DFT results

Crystal	Symmetry	System	Method	Remark	Result	observed
CdInAlO4	R3m	-	DFT-PBEsol	-	K0 167 GPa	-
Mg3Zn3S5Se	#156	-	DFT-PBE	-	lattice parameter a 3.972 Å; lattice constant c 19.47 Å	-
C	R-3m	sheet, 2 layers	optB86b-vdW	doubtful	E_vac − EF 4.40 eV	C (P63/mmc): work function 4.8 eV (film, 7 layers, Kelvin probe force microscopy in ultra-high vacuum)
SrAu5	#191	-	DFT-PBE	-	mean density of states in a window of roughly ±0.4 eV centred on EF 0.358 states/eV per atom	-